Calculated properties

hybrid DFT (HSE06) predicts that tetragonal V<sub>4</sub>GaPb in P4/mmm (remark: without LO-TO splitting) has a highest phonon wavenumber at q = 0 (without LO–TO splitting) of 357 1/cm.

DFT (r2SCAN) gives orthorhombic ordered Ga<sub>0.125</sub>Al<sub>0.875</sub>N in Cmmm (-2% isotropic strain within the (001) plane) (remark: without LO-TO splitting) a highest phonon wavenumber at q = 0 (without LO–TO splitting) of 842 1/cm.

SevenNet-0+D3(BJ) (machine-learned potential) predicts that orthorhombic CuSiO<sub>3</sub> in Pmma (+1% isotropic strain within the (001) plane) (remark: not the ground state; without LO-TO splitting) has a highest phonon wavenumber at q = 0 (without LO–TO splitting) of 903 1/cm.

optB88-vdW predicts that zinc-blende CoN (-4.5% [110] uniaxial strain) (remark: without LO-TO splitting) has a highest phonon wavenumber at q = 0 (without LO–TO splitting) of 631 1/cm.

DFT-PBEsol gives tetragonal Li<sub>2</sub>CaOS in P4/mmm (remark: without LO-TO splitting) a highest phonon wavenumber at q = 0 (without LO–TO splitting) of 502 1/cm.

DFT (r2SCAN) predicts that Li2O in P42/mnm (remark: without LO-TO splitting) has a highest phonon wavenumber at q = 0 (without LO–TO splitting) of 713 1/cm. As measured, Li2O (antifluorite, Fm-3m) has a highest zone-centre phonon of 520 cm⁻¹ (powder, Raman spectroscopy).

DFT (r2SCAN) gives Pt4Pd6LiAu in I4/mmm (remark: without LO-TO splitting) a highest phonon wavenumber at q = 0 (without LO–TO splitting) of 324 1/cm.

r2SCAN+D3(BJ) gives triclinic VNIBr<sub>3</sub> in P-1 (remark: doubtful: it relaxed to a cell whose proportions differ from the given one's by over 8%; without LO-TO splitting) a highest phonon wavenumber at q = 0 (without LO–TO splitting) of 1061 1/cm.

DFT-PBEsol gives hexagonal K<sub>2</sub>Zn<sub>2</sub>PAs in P-6m2 (remark: without LO-TO splitting) a highest phonon wavenumber at q = 0 (without LO–TO splitting) of 294 1/cm.

DFT (r2SCAN) gives rhombohedral Sc<sub>3</sub>In<sub>3</sub>GaN<sub>7</sub> in R3m (+0.5% isotropic strain within the (0001) plane) (remark: without LO-TO splitting) a highest phonon wavenumber at q = 0 (without LO–TO splitting) of 650 1/cm.

DFT (r2SCAN) predicts that rhombohedral K<sub>2</sub>InBiCl<sub>6</sub> in R3 ([11-20]–[0001] shear strain: +3.38%) (remark: without LO-TO splitting) has a highest phonon wavenumber at q = 0 (without LO–TO splitting) of 242 1/cm.

DFT (r2SCAN) gives Sr3Sc2O5S in P4/mmm (remark: without LO-TO splitting) a highest phonon wavenumber at q = 0 (without LO–TO splitting) of 742 1/cm.